DFT results

Compound & Space group & Case & Method & Remark & Result & measured \\
\hline
RbF & Fm-3m & (001) surface, 10.9 Å film & HSE06@PBE & - & computed band gap 6.80 eV & bulk RbF (Fm-3m): band gap 10.3 eV \\
Zn₂NiPt & Pmmm, orthorhombic & - & PET-OMat-S (machine-learned potential) & - & bulk modulus 158 GPa & - \\
Sc₂Ge₂Te₅ & P3̄m1, trigonal & bromine at the tellurium position (next to 6 Ge), 1 out of 20 & rev-vdW-DF2 & doubtful & net spin moment of the cell 0.266 μB; largest spin moment on one atom 0.012 μB & - \\
SnSi2CGe2 & Imm2 & (100) surface, 7.7 Å film & GGA-PBE & - & mean distance to the nearest neighbour 2.098 Å; distance between the film's outermost nuclei 6.568 Å; shortest distance between two atoms 1.786 Å & - \\
MoTi(0 1 0) surface & Cmmm, orthorhombic & 9.3 Å thin film & GGA-PBEsol & - & surface energy 2.39 J/m2 & - \\
Sn₂AlAu(112̄0) surface & P3̄m1, trigonal & 4.5 Å thin film & GGA-PBEsol & - & mean distance to the nearest neighbour 2.660 Å; distance between the film's outermost nuclei 2.406 Å; shortest distance between two atoms 2.594 Å & - \\
AgCdSb & F-43m & Si substituting for Sb, 1 in 8 & PET-MAD-S 1.6 (machine-learned potential) & - & substitution energy 1.01 eV & - \\
ZrGe & P63/mmc & (10-10) surface, 9.9 Å film & GGA-PBEsol & - & computed band gap 0.00 eV & bulk ZrGe (Pnma): band gap 0 eV (metallic, no gap) \\
Al₄Ni₃ & C2/m, monoclinic & - & EAM (force field) & - & volume 13.9 Å³/atom & - \\
VMgF₅ & C2/c, monoclinic & - & SCAN & - & net moment 0.29 μB/atom & - \\
AlGa₂P₃(112̄0) surface & P3m1, trigonal & 3.8 Å thin film & HSE06@PBE & - & electron affinity 3.46 eV & - \\
PbSe & - & two-dimensional crystal & optB88-vdW & - & hole mass (harmonic mean over directions) 0.147 m_e & - \\
D03 AlFe₃(1 1 0) surface & - & 4.1 Å thin film & LDA & - & net moment 1.66 μB/atom & - \\
NaKGeF₆(1 1 0) surface & F4̄3m, cubic & 5.9 Å thin film & revPBE+D3(BJ) & - & ionization energy 8.19 eV & - \\
NbSi3C4 & P3m1 & - & AM05 & - & density of states within about 0.4 eV of the Fermi level 0.253 states/eV per atom & - \\
ordered MgSn₀.₅Ge₀.₅O₃ & R3, rhombohedral & - & rigid-ion Morse (force field) & - & volume 10.7 Å³/atom & - \\
ordered Si₀.₅Ge₀.₅ & P3m1, trigonal & indium at the silicon position (site 2 of 4), 1 out of 16 & LDA & doubtful & net spin moment of the cell 0.001 μB; largest spin moment on one atom 0.000 μB & - \\
CoSi₂ & - & thin (111)-oriented layer, ca. 12 Å thick & GGA-PBE & - & work function 5.01 eV & - \\
Al₃Ti₄Si₄Ge & C2, monoclinic & - & r²SCAN & - & energy of formation -0.40 eV/atom & - \\
ordered Ga₀.₂₅Al₀.₇₅P₀.₂₅Sb₀.₂₅As₀.₅ & Pm, monoclinic & - & GFN1-xTB (tight binding) & - & volume 22.9 Å³/atom & - \\
zinc-blende GaAs & F-43m & Pb substituting for Ga, 1 in 16 & GGA-PBEsol & - & lattice constant a 5.745 Å; mean distance from the doped site to its 4 nearest neighbours 2.722 Å; change in volume per atom 2.920 % & - \\
Cd3SSe2 & Cm & - & PBE0 & - & computed widest gap near the Fermi level 2.515 eV; computed gap between filled and empty levels 2.515 eV & - \\
β-Sn₃N₄(0001) surface & - & 8.6 Å thin film & GGA-PBEsol & - & surface energy 1.71 J/m2 & - \\
Li₂Si(112̄0) surface & R3̄m, rhombohedral & 4.3 Å thin film & PBE+D3(BJ) & - & density of states within about 0.2 eV of the Fermi level 0.259 states/eV per atom & - \\
Pb₂CGe(112̄0) surface & R3m, rhombohedral & 6.6 Å thin film & GGA-PBEsol & doubtful & density of states within about 0.2 eV of the Fermi level 0.410 states/eV per atom & - \\
H₁₂CrN₄Cl₂I & C2/m, monoclinic & selenium at the chlorine position, 1 out of 4 & GGA-PBEsol & - & lattice constant a 8.819 Å; lattice constant b 8.000 Å; lattice constant c 8.027 Å; mean distance from the doped site to its 3 nearest neighbours 2.321 Å; change in volume per atom -0.025 % & - \\
Ga₂S₃(1 0 0) surface & Imm2, orthorhombic & 12.6 Å thin film & LDA & - & electron affinity 4.33 eV & - \\
InSb(1 1 0) surface & - & 13.7 Å thin film & r²SCAN & - & electron affinity 3.82 eV & electron affinity 4.59 eV (single crystal, (110) face, photoelectric threshold minus gap) \\
Sb2Te3 & R-3m & sheet, 2 layers & PBE+D3(BJ) & - & cleavage energy 0.49 J/m2 & - \\
ordered Mg₀.₅Zn₀.₅O & Cm, monoclinic & manganese at the zinc position (site 2 of 3), 1 out of 6 & GGA-PBEsol & - & net spin moment of the cell 5 μB; largest spin moment on one atom 3.819 μB & - \\
Nb₃CN₂ & P6̄m2, hexagonal & - & WC & - & density of states within about 0.4 eV of the Fermi level 0.387 states/eV per atom & - \\
CuAl₃ & Pm3̄m, cubic & - & GGA-PBE & - & density 3.952 g/cm³; mean distance to the nearest neighbour 2.779 Å; lattice constant a 3.930 Å; mean distance from Cu to its 12 nearest neighbours 2.779 Å; mean distance from Al to its 12 nearest neighbours 2.779 Å & - \\